Simulation summary

AuRbC<sub>2</sub> [P4<sub>2</sub>/mmc] | HSE06 | calculated smallest direct gap 3.137 eV | elastic stiffness c11 195.5 GPa | elastic stiffness c12 1.72 GPa | elastic stiffness c13 4.31 GPa | elastic stiffness c33 14.37 GPa | elastic stiffness c44 1.58 GPa
Bi3AsS2Te4 [R3m], on the lattice of Bi3SbS2Te4 | OFR2 | calculated smallest direct gap 0.384 eV
Sn2SeO5 [P-421c], on the lattice of Sn2SO5 | HISS | calculated smallest direct gap 4.460 eV
wolframite-type WMgO<sub>4</sub> [P2/c] | PBEsol | calculated smallest direct gap 3.435 eV; vs measured: band gap = 4.06 eV (wolframite, monoclinic)
CoBaNaH<sub>6</sub> [F-43m], +2.25% [110]/[001] shear strain | HSE06 | calculated smallest direct gap 4.428 eV | strain energy E<sub>s</sub> 0.247 meV per atom | shear stress σ<sub>s</sub> 0.298 GPa
antifluorite Mg<sub>2</sub>C | TASK | calculated smallest direct gap 2.601 eV
Al<sub>2</sub>GaP<sub>3</sub> [P3m1] | GW (G0W0 from PBE) | calculated smallest direct gap 2.939 eV
WYN<sub>3</sub> [P2<sub>1</sub>/m] | SCAN+rVV10 | calculated smallest direct gap 1.651 eV